Within GFN1-xTB (tight binding), SnSi3C4 [P-43m] (+0.5% biaxial strain in the (111) plane) is found to have a volume per atom of 11.8 Å³/atom.
ordered TiSnS3.5Se0.5 [#156] (uniaxial strain ∥ [1-100]: -0.8%) was studied in PBE+D3(BJ), where its volume per atom equals 20.9 Å³/atom.
Within r²SCAN, Ba2 Cu3 Lu1 O6 [#123] (uniaxial strain ∥ [001]: +1.6%) is found to have a volume per atom of 14.7 Å³/atom. Measurements on unstrained Ba2 Cu3 Lu1 O6 (P4/mmm) find a volume of 14.55 Å³/atom (diffraction).
ordered In0.2Al0.8P [#160] (uniaxial strain ∥ [0001]: -2%) was studied in SevenNet-l3i5 (machine-learned potential), where its volume per atom equals 21.5 Å³/atom.
Ge2Si5 [Cm] (at 3 GPa) was studied in PBEsol, where its volume per atom equals 20.2 Å³/atom.
Within PBEsol, SiSn [Pmma] (-1.2% biaxial strain in the (100) plane) is found to have a volume per atom of 26.2 Å³/atom.
Within PBEsol, ordered Sn0.5Si0.5O2 [#14] (pressure: 8 GPa) is found to have a volume per atom of 9.5 Å³/atom.
Within PBE, HfTiO4 [Pmn21] is found to have a volume per atom of 11.7 Å³/atom.
Within LDA, Ga1 Sb1 Ti1 [#43] (+2.4% (010) biaxial strain) is found to have a volume per atom of 18.3 Å³/atom.
Al2SeS [R3m] (-1.2% biaxial strain in the (0001) plane) was studied in PBE+D3(BJ), where its volume per atom equals 22.5 Å³/atom.
Within MACE-MPA-0 (machine-learned potential), Fe1 La2 Lu1 O6 [#123] (pressure: 5 GPa) is found to have a volume per atom of 13.2 Å³/atom.
Within MS2, Ag1 Au1 [#221] is found to have a volume per atom of 17.0 Å³/atom.
MnFeCoNi5 [Pmm2] (+1.2% biaxial strain in the (001) plane) was studied in MEAM (force field), where its volume per atom equals 11.4 Å³/atom.
ordered Hf0.5Zr0.5Si0.5Ge0.5O4 [#119] (uniaxial strain ∥ [110]: -1.5%) was studied in PET-OMat-S (machine-learned potential), where its volume per atom equals 11.5 Å³/atom.
C2 Mg1 Nb1 [#123] was studied in r²SCAN, where its volume per atom equals 11.3 Å³/atom.
Within PBEsol, O6 Pb1 Sr1 Ti2 [#123] is found to have a volume per atom of 12.0 Å³/atom.